crystal	symmetry	case	experiment	functional	remark	result
HfAg2Au	I4/mmm	on the lattice of TiAg2Au	-	PBEsol	without LO-TO splitting	ω_max(Γ) 196 cm-1
h-TiAl2	-	-3% (100) biaxial strain	unstrained TiAl2 (Cmmm): volume = 16.09 Å³/atom (diffraction)	rev-vdW-DF2	-	atomic volume 15 Å³/atom
YLuB2	P-1	-	-	WC	-	calculated energy gap 0.0 eV
CsRbLi2HfSe4	P2	-	-	PET-OMAD-S+D3(BJ) (machine-learned potential)	-	atomic volume 28 Å³/atom
LaAgSi	I4_1md	+2.4% (001) biaxial strain	-	r²SCAN	-	atomic volume 24 Å³/atom
ordered Ga0.75Al0.25As0.75Sb0.25	R3m	-	-	GFN1-xTB (tight binding)	-	atomic volume 25 Å³/atom
SnGeSiO6	P312	-4.5% biaxial (0001) strain at constant perpendicular cell length	-	PBEsol	-	calculated direct gap Eg,dir 3.769 eV
CaNiZnAl2	I4mm	-	-	HSE06	-	ΔHf -0.4 eV atom⁻¹